Computed values

rhombohedral AsClCuSc (R3m), sheet, number of layers: 2 by HSE06 => calculated band gap 0.00 eV
orthorhombic N$_3$Sc$_2$Y (Immm) by GGA-PBE (remark: without LO-TO splitting) => highest zone-center phonon 534 cm⁻¹
rhombohedral BiSbSe$_2$Te (R3m), Br$_{Te}$, 1 of 7 replaced by PBE+D3(BJ) => calculated widest gap near the Fermi level 0.365 eV, calculated gap between filled and empty levels 0.000 eV; vs experiment: undoped BiSbSe2Te (alloy, R-3m): band gap 0.26 eV (5 K, onset of infrared transmittance)
monoclinic HfO2 (P21/c), (010) surface, 5.2 Å film by PW91 (remark: doubtful: the cell's symmetry or starting geometry may have kept it from a lower structure) => electron affinity 2.06 eV; vs experiment: HfO2 (phase not stated): electron affinity 2.7 eV
rock-salt CHf, W$_{Hf}$, 1 of 16 replaced by PBE+SOC => density of states within about 0.4 eV of the Fermi level 0.198 states/eV per atom
(100) orthorhombic BaOSZn surface (Cmcm), film thickness 9.8 Å by GGA-PBEsol => mean distance to the nearest neighbour 2.214 Å, distance between the film's outermost nuclei 8.319 Å, shortest distance between two atoms 1.848 Å
(001) rock-salt PbTe surface, film thickness 9.7 Å by GGA-PBE => ionization energy 4.71 eV; vs experiment: PbTe (Fm-3m): ionisation energy 5 eV (sum of gap and electron affinity)
(010) monoclinic AsNb$_2$P surface (Pc), film thickness 9.6 Å by GGA-PBE => work function 3.93 eV